Compound	Symmetry	Functional	Volume [Å³/atom]	observed
CrBa3O6	Cmc21	r2SCAN+U	20.2	-
Cu2CaO4	I41/a	hybrid DFT (HSE06)	10.9	-
Al2Ti4CO	Pmma	DFT (r2SCAN)	13.3	-
Cs2RbAu7	Cmmm	DFT (r2SCAN)	28.4	-
filled skutterudite Co4KSb12	-	DFT-PBEsol	21.9	-
Zn5TeSe4	I-4m2	hybrid DFT (HSE06)	24.3	-
β-Ga2Se3	Cc	hybrid DFT (HSE06)	25.5	volume 24.56 Å³/atom (diffraction)
Dy2Ge2O7	C2/m	hybrid DFT (HSE06)	14.1	-
GaInSeS2	Cmc21	hybrid DFT (HSE06)	25.6	-
TiBa7N6	Pbcn	DFT (r2SCAN)	22.4	-
jeppeite (Ti6K2O13)	-	DFT (r2SCAN)	12.7	volume 12.73 Å³/atom (diffraction)
Ga4CdMgS8	P-4	r2SCANh	22.5	-
Ta2CoZn2O8	C2/c	DFT (r2SCAN)	11.2	-
CdSiP2	I-42d	r2SCAN+rVV10	21.0	-
MoVHf	Imma	DFT (r2SCAN)	17.0	-
Mg3Li2Si2	R3m	DFT (r2SCAN)	18.3	-